Calculated properties

With HSEsol, we obtain for Ag$_2$RaS$_2$ in I4/mmm a calculated energy gap of 1.65 eV.
With HSE06 hybrid DFT, we obtain for Sb$_3$S$_4$I in P2$_1$/m a calculated minimum direct band gap of 1.72 eV.
With r²SCAN+rVV10, we obtain for KOH·4H$_2$O in P1 a formation energy of -1.16 eV per atom.
With r2SCAN meta-GGA, we obtain for ThLaO$_2$N in P3m1 a calculated energy gap of 3.03 eV.
With r²SCAN+rVV10, we obtain for Cu$_2$AgLiI$_4$ in P-42m a theoretical density of 5.53 g/cm^3, an energy above the convex hull of competing phases of 41 meV/atom and a cohesive energy E$_c$ of 2.82 eV per atom.
With r2SCAN meta-GGA, we obtain for IrMnSc$_2$ in Fm-3m a V/N of 17.8 Å³ per atom.
With r2SCAN meta-GGA, we obtain for CrUC$_2$ in Pnma a V/N of 11.7 Å³ per atom.
Calculations on InNa$_5$O$_4$ in P-4m2 with r2SCAN meta-GGA yield a theoretical density of 3.19 g/cm^3 and a cohesive energy E$_c$ of 3.43 eV per atom.
Calculations on Ca2CoNiGe4 in Amm2 with r2SCAN meta-GGA yield a theoretical density of 5.57 g/cm^3, an energy above the convex hull of competing phases of 21 meV/atom, a cohesive energy E$_c$ of 4.13 eV per atom and a density of states at the Fermi level of 0.45 per eV per atom.
With r2SCAN meta-GGA, we obtain for AlNiTb in P-62m a formation energy of -0.61 eV per atom.
As measured, ZrCuKSe3 (Cmcm) has a band gap of 0.9 eV (powder, diffuse reflectance). With HSE06 hybrid DFT, we obtain for ZrCuKSe$_3$ in Cmcm a calculated energy gap of 1.01 eV.
With r2SCAN meta-GGA, we obtain for TeOBr$_2$Cl$_2$ in P1 a r2SCAN electronic dielectric constant of 4.16.
Calculations on Ni$_3$Co$_{14}$Th$_2$ in R-3m with r2SCAN meta-GGA yield a magnetization M of 1.23 μ_B/atom.
With r2SCAN meta-GGA, we obtain for Pt$_5$FeAs in P4/mmm a formation energy of -0.30 eV per atom.
With DFT (PBE), we obtain for CoBeP in Pnma a formation energy of -0.39 eV per atom.
With r2SCAN meta-GGA, we obtain for NaBi2VO6 in P21 a theoretical density of 6.54 g/cm^3 and a cohesive energy E$_c$ of 4.66 eV per atom.